DFT (LDA) run on cubic cobalt (Co) (Fd-3m, No. 227) finished: unit-cell parameter a = 6.314 angstrom, mass density = 9.329 g/cc, average nearest-neighbor distance = 2.361 angstrom; vs experiment: Co (α): density = 8.9 g/cm³ (293 K)
PET-OMat-S (machine-learned potential) run on rhombohedral ZnCaSeTe (R3m, No. 160) (remark: without LO-TO splitting) finished: highest optical phonon frequency at Γ = 218 cm^-1
DFT-r2SCAN run on cubic AgNiCu2 (F-43m, No. 216) finished: formation energy from the elements = 0.21 eV per atom
SevenNet-l3i5 (machine-learned potential) run on tetragonal TaVC2 (P4/mmm, No. 123) finished: formation energy from the elements = -0.49 eV per atom
DFT-PBEsol run on titanium mononitride (TiN) (remark: without LO-TO splitting) finished: highest optical phonon frequency at Γ = 535 cm^-1
DFT-PBE run on monoclinic SnSi3CGe3 (Cm, No. 8), +0.75% strain applied along the [010] axis finished: elastic strain energy = 0.417 meV per atom, axial stress under uniaxial loading (tensile positive) = 0.963 GPa
DFT-PBE run on rhombohedral Zn2Cd3O5 (R-3m, No. 166), ε = +2% along [0001], all other strain components zero finished: elastic strain energy = 3.346 meV per atom, axial stress under uniaxial loading (tensile positive) = 4.365 GPa
SevenNet-0 (machine-learned potential) run on Ruddlesden-Popper Sr2SnO4 (I4/mmm), +1.2% biaxial strain in the (100) plane finished: lowest optical phonon frequency at Γ (imaginary shown as negative) = 62.54 cm^-1
DFT-PBEsol run on platinum(IV) oxide (PtO2), nanosheet (remark: without LO-TO splitting) finished: highest optical phonon frequency at Γ = 580 cm^-1
DFT (LDA) run on rhombohedral Cd5S3Se2 (R3m, No. 160) finished: directionally averaged hole effective mass (harmonic mean) = 0.238 m0
r2SCAN+D4 run on rhombohedral magnesium selenide (MgSe) (R3m, No. 160) finished: lowest optical phonon frequency at Γ (imaginary shown as negative) = 37.12 cm^-1, mean high-frequency relative permittivity = 4.241, n_∞ (orientational average) = 2.059, birefringence n_∥ − n_⊥ relative to the optic axis = 0.009; vs experiment: MgSe (phase not stated): refractive index = 2.44 (at 589 nm); MgSe (rock salt, Fm-3m): electronic permittivity = 5.9
RPBE run on orthorhombic Ti6TaZrSi8 (Pmm2, No. 25), at 12 GPa finished: D(E) averaged from about 0.4 eV below to about 0.4 eV above E_F = 0.551 states/eV per atom
revPBE run on tetragonal GaBP2 (P-4m2, No. 115) finished: volume = 16.4 Å³/atom
DFT-PBE run on tetragonal NbTaCN (P4/mmm, No. 123) finished: volume = 11.0 Å³/atom
DFT (LDA) run on trigonal GaInSb2 (P3m1, No. 156) (remark: doubtful: it includes the strain energy of another functional's geometry) finished: formation energy from the elements = -0.07 eV per atom
r2SCAN+D3(BJ) run on LaTe2 (Pmmn) finished: formation energy from the elements = -1.65 eV per atom
DFT-PBEsol run on orthorhombic InY4N5 (Immm, No. 71) finished: volume = 14.0 Å³/atom
DFT-PBE run on tetragonal ZrHfSi2O8 (I-4m2, No. 119), at 20 GPa finished: theoretical smallest direct gap = 5.556 eV
DFT-PBEsol run on rhombohedral Cu3InO2 (R-3m, No. 166), at 10 GPa (remark: without LO-TO splitting) finished: highest optical phonon frequency at Γ = 610 cm^-1
PET-OMat-S (machine-learned potential) run on Ti5TaAl2C4 (P3m1), +1.2% biaxial strain in the (0001) plane finished: volume = 13.1 Å³/atom
optB88-vdW run on monoclinic Ni2GeSi (P21/m, No. 11), +2% biaxial strain parallel to (001), zero out-of-plane strain finished: D(E) averaged from about 0.2 eV below to about 0.2 eV above E_F = 0.275 states/eV per atom
CHGNet 0.3.0 (machine-learned potential) run on ReMoO6 (P4/mmm) finished: volume = 14.0 Å³/atom
DFT-PBE run on AuAlSe2 (R3m) finished: D(E) averaged from about 0.2 eV below to about 0.2 eV above E_F = 0.158 states/eV per atom, average electron speed at the Fermi level = 3.188 10⁵ m/s
DFT-r2SCAN run on rhombohedral Pd3Hf (R-3m, No. 166), constrained to the HfNi3 lattice finished: theoretical band gap = 0.00 eV
DFT-PBE run on monoclinic In5PAs2Sb2 (Cm, No. 8) finished: mean In-site bond distance (CN = 4) = 2.740 angstrom
DFT-r2SCAN run on HfPtSi (F-43m) finished: volume = 18.7 Å³/atom; vs experiment: HfPtSi (Pnma): volume = 15.91 Å³/atom (diffraction)
DFT-PBE run on Ge3N4 (P31c) finished: theoretical smallest direct gap = 2.291 eV
LAK run on tetragonal In3PAs2 (I-4m2, No. 119) finished: lowest optical phonon frequency at Γ (imaginary shown as negative) = -128.3 cm^-1
revTPSS run on orthorhombic VWO4 (Cmmm, No. 65) finished: magnetic moment = 0.36 μ_B/atom
PBE+D3(BJ) run on orthorhombic Al3InSb4 (Pmm2, No. 25), -2.25% biaxial strain parallel to (100), zero out-of-plane strain finished: elastic strain energy = 12.32 meV per atom, half-trace of the in-plane stress tensor (compression negative) = -2.996 GPa
DFT (LDA) run on CdGeO2Cl2 (Pmm2) finished: CBM effective mass = 0.26 m0
DFT (LDA) run on rhombohedral InTi (R-3m, No. 166) (remark: doubtful: it includes the strain energy of another functional's geometry) finished: formation energy from the elements = -0.03 eV per atom